## trigonal Al₄Ga₂Sb₅P in No. 156
PBEsol results
volume: 27.5 Å³/atom

## tetragonal Sn₄AgPd₃Ca₂ in No. 115
PBEsol results
volume: 22.2 Å³/atom

## cubic ZnPtNbLi in No. 216
LDA results
volume: 13.9 Å³/atom

## trigonal TaHf₂S₂Se₄ in No. 156, +1.6% uniaxial strain along [0001]
rev-vdW-DF2 results
volume: 23.1 Å³/atom

## orthorhombic SnTi₃ in No. 63, at 8 GPa
PBEsol results
volume: 16.4 Å³/atom

## monoclinic Nb₂Y₅O₁₂ in No. 12, +2% biaxial strain in the (001) plane
PBEsol results
volume: 13.5 Å³/atom

## monoclinic Ta₂Nb₄As₃Bi₃ in No. 8, -1.5% biaxial strain in the (100) plane
PET-OMat-S (machine-learned potential) results
volume: 20.3 Å³/atom

## Cr4Fe in I4/m
r2SCAN results
volume: 11.3 Å³/atom

## orthorhombic NiPtFeMn in No. 44
r2SCAN results
remark: doubtful: it relaxed to a cell whose proportions differ from the given one's by over 8%
volume: 13.1 Å³/atom

## monoclinic MoW₅ in No. 12, +3.6% biaxial strain in the (100) plane
PET-OMat-S (machine-learned potential) results
volume: 16.8 Å³/atom

## C2H5O3Re in P21/c, at 4.5 GPa
r2SCAN+D3(BJ) results
volume: 8.7 Å³/atom
measured: C2H5O3Re (P21/c) at ambient pressure: volume = 11.16 Å³/atom (150 K, diffraction)

## rhombohedral ordered Sr₀.₅Ca₀.₅O in No. 166, +1% biaxial strain in the (0001) plane
r2SCAN results
volume: 15.8 Å³/atom

## Ni3Sb4 in C2/m, at 2.5 GPa
PET-OMat-S (machine-learned potential) results
volume: 18.4 Å³/atom

## triclinic BiAgS in No. 1, at 4 GPa
r2SCAN results
volume: 24.0 Å³/atom

## paramelaconite (Cu₄O₃), -0.8% biaxial strain in the (110) plane
r2SCAN results
volume: 11.8 Å³/atom
measured: unstrained Cu4O3 (I41/amd): volume = 12.09 Å³/atom (diffraction)

## A15 AuNb₃, +1.5% uniaxial strain along [001]
r2SCAN results
volume: 17.9 Å³/atom
measured: unstrained AuNb3 (Pm-3n): volume = 17.66 Å³/atom (diffraction)

## trigonal Ga₂InTeSe₂ in No. 156, -2% biaxial strain in the (0001) plane
HSE06+D3 results
volume: 27.9 Å³/atom

## trigonal NiBe₂BaB₂O₆F₂ in No. 147
HSE06 results
volume: 10.0 Å³/atom

## orthorhombic HfLiScSe₄ in No. 74
PBEsol results
volume: 23.5 Å³/atom

## tetragonal Ni₂RhMo in No. 123
PBEsol results
volume: 12.3 Å³/atom

## SrPdAs in P-6m2
PET-MAD-S 1.6 (machine-learned potential) results
volume: 23.6 Å³/atom

## trigonal Ti₂HfSSe₅ in No. 156
rev-vdW-DF2 results
volume: 22.1 Å³/atom

## Sc4AlInSi4 in P4/m
r2SCAN results
volume: 18.0 Å³/atom

## cubic Se in No. 221, at 1.5 GPa
rSCAN results
volume: 21.9 Å³/atom
measured: Se (P21/c) at ambient pressure: volume = 30.28 Å³/atom (diffraction)

## tetragonal ordered Ge₀.₅Si₀.₅O₂ in No. 113, +1.6% biaxial strain in the (100) plane
PBEsol results
volume: 8.8 Å³/atom

## tetragonal CdPt₂W in No. 123
LDA results
volume: 15.5 Å³/atom

## YIn2As3 in I4/mmm
r2SCAN results
volume: 23.8 Å³/atom

## Y4Zn3Ga in R-3m, +1.2% uniaxial strain along [1-100]
PET-OMat-S (machine-learned potential) results
volume: 23.0 Å³/atom

## orthorhombic ZrLi₃NaSe₂S₂ in No. 35
PET-MAD-S 1.6+D3(BJ) (machine-learned potential) results
volume: 25.3 Å³/atom

## AlInSe3 in R3m
r2SCAN+D3(BJ) results
volume: 24.8 Å³/atom

## cubic Mo₃Zr in No. 225
PBEsol results
volume: 16.4 Å³/atom

## tetragonal Ir₉CrV₂ in No. 123
HSE12 results
volume: 13.7 Å³/atom